hexagonal CaOSZn in P6_3mc by DFT (r2SCAN) => atomic volume 17.3 Å^3/atom
trigonal Ba3O9PbTa2 in P-3m1 by MN15 => atomic volume 15.6 Å^3/atom
ZrV2C2 in R-3m by MACE-MPA-0 (machine-learned potential) => atomic volume 11.8 Å^3/atom
monoclinic AlGa2N4Sc in P2/m by MACE-MPA-0 (machine-learned potential) => atomic volume 9.9 Å^3/atom
trigonal AlAs3Bi3In5 in P3m1, -1% [11-20] uniaxial strain by DFT (r2SCAN) => atomic volume 32.1 Å^3/atom
GaAlAs2 in Pmm2 by r2SCAN-L => atomic volume 22.9 Å^3/atom
wurtzite AsB in P6_3mc by DFT (r2SCAN) => atomic volume 13.7 Å^3/atom [lab value: AsB (F-43m): volume = 13.63 Å³/atom (diffraction)]
cubic Cl6Cs2PbZn in Fm-3m by hybrid DFT (HSE06) => atomic volume 30.5 Å^3/atom